monoclinic C7H17NO2Si (P21) | r²SCAN+rVV10 | per-atom electron population of the occupied N(2p) states 4.0 | N 2p-band center vs. VBM (occupied states) -6.87 eV | per-atom electron population of the occupied H(1s) states 0.7 | H 1s-band center vs. VBM (occupied states) -5.45 eV | per-atom electron population of the occupied Si(3p) states 1.9 | Si 3p-band center vs. VBM (occupied states) -3.74 eV
tetragonal Fe2NiB (I-4) | r2SCAN meta-GGA | bulk modulus B0 216 GPa
TiTaSi (Fddd) | r2SCAN meta-GGA | shear modulus μ 127 GPa | Young's modulus of elasticity 311 GPa | ν 0.23 | volumetric mass density 9.02 g cm⁻³ | modulus of hydrostatic compression 190 GPa | universal anisotropy index A^U 0.07
monoclinic Fe2VTe4 (C2/m) | r2SCAN meta-GGA | magnetic moment 0.0 Bohr magnetons per atom
rhombohedral Sr2Ni2Si (R-3m) | r²SCAN+rVV10 | real part ε1 of the complex permittivity for 633 nm light -2.7 | ε2 at 633 nm 7.2
tetragonal Ca2Ag2Zn (P4/mbm) | r2SCAN meta-GGA | per-atom electron population of the occupied Ag(4d) states 9.9 | mean energy of the filled silver 4d states measured from the Fermi level -5.28 eV | per-atom electron population of the occupied Zn(3d) states 10 | mean energy of the filled zinc 3d states measured from the Fermi level -7.27 eV
C8H12CdN10O2 (Cc) | r²SCAN+rVV10 | energy spacing of the two uppermost valence bands 0.00 eV
hexagonal LiBH4 (P63mc) | r2SCAN meta-GGA | magnitude of CQ(B) 0.150 MHz | highest pure quadrupole resonance frequency of boron 0.075 MHz
orthorhombic Sr2Ag3Ga2 (Cmcm) | r2SCAN meta-GGA | formation energy per atom -0.3 eV atom⁻¹
hexagonal Ag2Bi2Al2S3Cl8 (P-62c) | HSE06 hybrid DFT | calculated energy band gap 2.8 eV; vs lab value: band gap = 2.2 eV (powder, diffuse reflectance)
K3Mn2Cl7 (I4/mmm) | r²SCAN+U+rVV10 | per-atom electron population of the occupied K(3p) states 6.0 | K 3p-band center vs. VBM (occupied states) -12.14 eV | per-atom electron population of the occupied Mn(3d) states 5.2 | Mn 3d-band center vs. VBM (occupied states) -2.52 eV | per-atom electron population of the occupied Cl(3p) states 5.7 | Cl 3p-band center vs. VBM (occupied states) -1.97 eV
monoclinic SrRuSi2 (P21/m) | r2SCAN meta-GGA | average QTAIM charge of Sr 1.33 e | average QTAIM charge of Ru -1.13 e | average QTAIM charge of Si -0.10 e
rhombohedral Ti2PSe (R3m) | r2SCAN meta-GGA | volume-normalised absorption cross-section of a small spherical particle in water over 400–700 nm 18 μm²/μm³ | volume-normalised absorption cross-section of a small spherical particle in water over 700–1350 nm 7.1 μm²/μm³
orthorhombic Ba4PtZn3 (Pmm2) | r2SCAN meta-GGA | volume-normalised absorption cross-section of a small spherical particle in water over 400–700 nm 32 μm²/μm³ | volume-normalised absorption cross-section of a small spherical particle in water over 700–1350 nm 7.4 μm²/μm³
Sc2S2BrCl (Pmm2) | r²SCAN+rVV10 | per-atom electron population of the occupied Sc(3d) states 1.6 | per-atom electron population of the occupied S(3p) states 4.8 | S 3p-band center vs. VBM (occupied states) -1.94 eV | per-atom electron population of the occupied Br(4p) states 5.4 | Br 4p-band center vs. VBM (occupied states) -1.96 eV | per-atom electron population of the occupied Cl(3p) states 5.4
tetragonal Hf3RuZn2 (P4/mmm) | r2SCAN meta-GGA | average interband ε₂ between 800 and 2500 nm 31
orthorhombic MgAg5 (Amm2) | r2SCAN meta-GGA | unscreened free-carrier plasma energy ħω_p 7.81 eV | smallest principal Drude plasma energy ħω_p 7.51 eV | ħω of the lowest plasmon 7.26 eV | negative of the ratio of the real to the imaginary part of the permittivity at 633 nm 4.2 | solar-weighted absorptance of an optically thick sample 11 % | visible transmittance T_vis at a film thickness of 10 nm 43 %
Tl3Ca2TaS6 (C2/m) | r²SCAN with spin–orbit coupling | spin splitting ΔEVB 0.00 meV | coefficient α of the SOC-induced valence-band spin splitting 0.00 eV Å | conduction band spin-splitting energy 0.00 meV | spin-splitting parameter α of the conduction band 0.00 eV Å
orthorhombic RuSbAs (Pmn21) | r2SCAN meta-GGA | calculated smallest direct gap 0.56 eV | calculated energy gap including spin-orbit interaction 0.14 eV
monoclinic YHf3Zr2N6 (C2/m) | r2SCAN meta-GGA | per-atom electron population of the occupied N(2p) states 4.1 | mean energy of the filled nitrogen 2p states measured from the Fermi level -5.30 eV
monoclinic Tl2Hg2UI6 (C2/m) | r²SCAN+rVV10 | largest sphere-integrated spin magnetisation 2.11 μ_B
Na3AcBi2Te6 (C2/m) | r²SCAN+rVV10 | main component Vzz of the EFG tensor at Bi -1.84 ×10²¹ V/m² | electric field gradient asymmetry η at the bismuth nucleus 0.54 | magnitude of CQ(Bi) 18.8 MHz | highest pure quadrupole resonance frequency of bismuth 3.06 MHz | main component Vzz of the EFG tensor at Ac 4.14 ×10²¹ V/m² | electric field gradient asymmetry η at the actinium nucleus 0.27
cubic YIrP (P213) | r2SCAN meta-GGA | Im ε_inter at ħω = 0.5 eV 42 | Im ε_inter at ħω = 0.75 eV 32 | Im ε_inter at ħω = 1 eV 23 | Im ε_inter at ħω = 1.25 eV 21 | Im ε_inter at ħω = 1.5 eV 16 | Im ε_inter at ħω = 2 eV 21
tetragonal NbSiSe (P4/nmm) | r²SCAN+rVV10 (remark: metallic, and in good metals electrons carry most of the heat) | B/G ratio 1.57 | longitudinal elastic wave velocity (vl) 4.54 km/s | transverse wave speed cT 2.67 km/s | mean sound velocity vm 2.95 km/s | T_Debye 333 K | theoretical minimum κL 0.79 W m⁻¹ K⁻¹